Task: estimate the HSE06@PBE result for TeSeO6 in P21/c.
Answer: calculated band gap Eg 2.00 eV

Q: What does rSCAN give for ordered InAs0.5Sb0.5 in #156?
A: The calculated band gap Eg is 0.00 eV.
Experimentally, InAs0.5Sb0.5 (alloy, zinc blende, F-43m) has a band gap of 0.11 eV (film, 5 K, magneto-infrared transmission).